Simulation summary

InAlO3 (C2/m) was studied in LDA, where its E_f equals -2.47 eV atom⁻¹.

Within PBEsol, NiAl5 (Immm) (at a pressure of 1.5 GPa) is found to have a DOS within ~0.4 eV of EF of 0.409 states/eV per atom.

When unstrained ZnSe0.5Te0.5 (alloy, F-43m) is measured, the band gap is 2.3 eV. Zn2SeTe (P-4m2) ([110] axis strained uniaxially by +1%) was studied in HSE06@PBE, where its calculated VBM–CBM gap equals 1.67 eV.

Within PET-OMat-S (machine-learned potential), InGa2N3 (C222_1) is found to have a total-energy difference E − E(ordered I-4m2) of -7.983 meV per atom.

Experimentally, unstrained SiC (alpha, wurtzite, P63mc) has an electron mass of 0.6 m_e (300 K). 14H-SiC (P3m1) (-1.2% biaxial strain in the (0001) plane) was studied in GFN1-xTB (tight binding), where its electron band mass equals 0.64 m_e.

Ti2SiGe (P2/m) (-1.5% equibiaxial strain in (001)) was studied in PET-OMAD-S (machine-learned potential), where its lowest optical-branch frequency at the BZ center (negative for an imaginary mode) equals 123.8 cm⁻¹.

As measured, Ge (Fd-3m) has a volume of 22.64 Å³/atom (298 K, diffraction). diamond-cubic Ge (Fd-3m) was studied in GFN1-xTB (tight binding), where its atomic volume equals 24.4 Å3/atom.

CoIr2Si6 (I4/mmm) was studied in PW91 (remark: doubtful: it includes the strain energy of another functional's geometry), where its E_f equals -0.43 eV atom⁻¹.